Calculated properties

crystal, space group, case, theory, result, lab value
indium telluride (InTe), "C2/m, no. 12", on the lattice of InSe, optB86b-vdW, computed lowest direct band-gap energy E_dir 1.082 eV, "unstrained InTe (tetragonal TlSe-type, I4/mcm): band gap = 0.4 eV (77 K, scanning tunnelling spectroscopy)"
ScCuGeS4, "I-4, no. 82", -, DFT-r2SCAN, mean atomic volume 22.7 Å³/atom, -